DFT results

Compound, Symmetry, Case, measured, Method, Remark, Total (electronic + ionic) dielectric constant
ScCu2GaO4, #164, "uniaxially strained by +1.6% along [0001], zero transverse strain", -, DFT (PBEsol), -, 12.4
Li8PbO6, R-3, -, -, DFT (PBEsol), -, 12.4
B1 magnesium monoxide, -, "biaxial ε_∥ = +2.4%, (001) plane", unstrained MgO (Fm-3m): static permittivity = 9.8 (at 10 GHz), PBEsol+D3(BJ), -, 11.2
matlockite-type SrFCl, #129, -, static permittivity = 7 (along c), DFT (PBE), -, 9.7
rock-salt lithium hydride, -, -1.6% axial strain in the [111] direction, unstrained LiH (Fm-3m): static permittivity = 12.9 (table mostly at 300 K), DFT (PBEsol), -, 13.7
Mg2STe, #156, -, -, DFT-LDA, -, 7.8
anatase hafnium dioxide, #141, "biaxial ε_∥ = -1%, (001) plane", unstrained HfO2 (phase not stated): static permittivity = 25 (298 K), DFT (PBE), -, 12.7
Al2CS, #160, -, -, DFT (PBEsol), -, 11.4
rutile GeO2, P42/mnm, at 12 GPa, "GeO2 (P42/mnm) at ambient pressure: static permittivity = 14.5 (single crystal, in the basal plane, infrared reflectance)", DFT (PBEsol), -, 12.4
CaH2 (calcium dihydride), #62, at the lattice parameters of SrH2, -, DFT (PBEsol), -, 21.2
CaZnO2, #156, "biaxial ε_∥ = -1.5%, (11-20) plane", -, DFT-LDA, -, 9.3
rock-salt sodium hydride, -, "biaxial ε_∥ = +2%, (001) plane", -, DFT (PBE), -, 11.4
Mg3S2Se, P-3m1, +2% biaxial strain in the (11-20) plane, -, DFT-LDA, -, 17.0
B3 aluminium arsenide, -, -, static permittivity = 10 (zincblende), DFT (PBE), -, 11.6
SrPbTi2O6, Pmm2, -, "SrPbTi2O6 (alloy, P4mm): static permittivity = 813 (298 K, dielectric measurement at 100 Hz)", DFT (PBEsol), -, 166.6
InAl2P3, Pmm2, -3.6% biaxial strain in the (010) plane, -, DFT (PBE), doubtful, 11.4
wurtzite aluminium antimonide, #186, "biaxial ε_∥ = +2.4%, (0001) plane", "unstrained AlSb (zincblende, F-43m): static permittivity = 11.21 (300 K)", DFT (PBE), doubtful, 13.9
GaAlP2, P3m1, -, -, PBE+D3(BJ), -, 11.3
w-boron nitride, #186, "(0001) in-plane biaxial strain of +3%, no out-of-plane cell relaxation", "unstrained BN (hexagonal, P63/mmc): static permittivity = 4 (ceramic, 298 K, at 1 MHz)", DFT-LDA, -, 7.0
BaCd2P2, #164, "biaxial ε_∥ = -1.6%, (0001) plane", -, DFT (PBE), doubtful, 23.1
anatase titanium(IV) oxide, #141, -, "static permittivity = 31 (anatase, 298 K, at 1 MHz)", DFT (PBEsol), -, 48.5
Hf2SnGeO8, #65, "biaxial ε_∥ = +1%, (001) plane", -, DFT (PBEsol), -, 19.5
Mg4CdZnO6, #10, at 4 GPa, -, DFT (PBEsol), -, 14.7
chalcopyrite CuBS2, -, "(001) in-plane biaxial strain of +2.4%, no out-of-plane cell relaxation", -, DFT (PBEsol), -, 9.9
zircon-type scandium(III) phosphate, #141, "biaxial ε_∥ = -0.5%, (001) plane", -, DFT (PBEsol), -, 11.4
hexagonal cadmium(II) sulfide, -, "biaxial ε_∥ = +2%, (0001) plane", unstrained CdS (P63mc): static permittivity = 9.4, DFT (PBEsol), doubtful, 10.0
AlNbO4 (aluminum orthoniobate), #60, -, "AlNbO4 (C2/m): static permittivity = 12 (ceramic, at microwave frequency)", DFT (PBEsol), -, 67.8
Ba2OS, R-3m, "+2% biaxial strain in the (0001) plane, other dimensions held", -, DFT (PBEsol), -, 73.3
2H-WSe2, P63/mmc, +1.5% biaxial strain in the (0001) plane, unstrained WSe2 (P63/mmc): static permittivity = 16 (in the basal plane), PBE+D3(BJ), -, 13.4
InAlP2, #31, -, -, DFT (PBEsol), -, 12.0
InAlN2, P3m1, -, -, DFT (PBE), doubtful, 11.4
wurtzite AlN, P63mc, +1.2% biaxial strain in the (0001) plane, unstrained AlN (P63mc): static permittivity = 8.9 (at 1 GHz), PBE+D4, -, 8.7